{"formula": "Ti6O (titanium oxide)", "sg": "P-31m", "case": "biaxial ε∥ = -3.6%, (11-20) plane", "xc": "r2SCAN meta-GGA", "a-axis length [Å]": 5.009, "unit cell dimension c [Å]": 4.556, "volumetric mass density [g/cm³]": 4.924, "average nearest-neighbor distance [Å]": 2.058, "shortest center-to-vertex distance in the O coordination polyhedron [Å]": 2.038, "longest O bond length in the first coordination shell [Å]": 2.106, "expt.": "unstrained Ti6O (P-31m): a = 5.13, c = 4.74 Å (diffraction)"}